compound, space group, system, theory, remark, result, expt.
orthorhombic TiP2S6, "Fdd2, No. 43", "neutral P_S (site 2 of 3), 36-atom cell, from the pure elements", DFT-PBE, doubtful: it includes the strain energy of another functional's geometry, formation energy E_f 1.99 eV, -
orthorhombic PdPtGeSi, "Pmn21, No. 31", -, PET-MAD-S 1.6 (machine-learned potential), -, "GH 58.20 GPa; Young's modulus (Voigt–Reuss–Hill average) 154.1 GPa; maximum phonon frequency at Γ (simulation cell) 375.6 cm-1; E_mix (ref. Pd2GeSi and Pt2GeSi, both Pmn21) -27.84 meV per atom", -
MnP-type ZrTe, -, -, DFT-PBE, -, unit-cell edge length a 7.414 Å; lattice parameter b 3.802 Å; cell length c 7.038 Å; mass density 7.326 g/cm³; nearest-neighbor distance averaged over all atoms 2.893 Å; shortest interatomic distance 2.893 Å, "a = 7.391, b = 3.772, c = 6.943 Å (293 K, diffraction, on the paper's own axes)"
triclinic NbWS3Se, "P1, No. 1", -, r2SCAN+D3(BJ), -, unit-cell edge length a 3.287 Å; lattice parameter b 5.702 Å; cell length c 12.79 Å, -
tetragonal Ru4Pb4O13, "I-4m2, No. 119", -, DFT-PBEsol, -, unit-cell edge length a 7.214 Å; cell length c 10.20 Å, -
rhombohedral ZrVWC2, "R3m, No. 160", "(11-20) slab, 4.6 Å film", DFT-PBEsol, -, calculated bandgap energy 0.00 eV, -
monoclinic GaAl6P7, "Cm, No. 8", -, r2SCAN0, -, calculated maximum bandgap in the neighbourhood of the Fermi energy 3.233 eV; calculated E_gap (HOMO-LUMO) 3.233 eV, -
trigonal InGaAlN3, "P3m1, No. 156", "(11-20) slab, 4.9 Å film", DFT-PBE, -, specific surface energy 1.53 J m-2, -
rhombohedral YAlO3, "R32, No. 155", "Mg_Al, 1 in 8", DFT (r2SCAN), -, unit-cell edge length a 5.367 Å; cell length c 13.85 Å; avg. dopant–NN distance (6 neighbors) 2.140 Å; ΔV/V (per-atom volumes) 1.289 %, -
monoclinic LiCuAl10O16, "P2/m, No. 10", -, RPBE, doubtful: it includes the strain energy of another functional's geometry, "E_mix (ref. LiAl5O8 and CuAl5O8, both Pmna) 2.898 meV per atom", -
tetragonal ordered PbS0.8Se0.2, "I4/mmm, No. 139", -, DFT (LDA), -, GH 32.76 GPa; Young's modulus (Voigt–Reuss–Hill average) 83.91 GPa; elastic tensor component C11 106.2 GPa; elastic tensor component C12 70.70 GPa; elastic tensor component C13 14.29 GPa; elastic tensor component C33 162.9 GPa, -
monoclinic BaSrHfTiO6, "Cm, No. 8", -, MACE-MPA-0 (machine-learned potential), -, volume 13.6 Å3/atom, -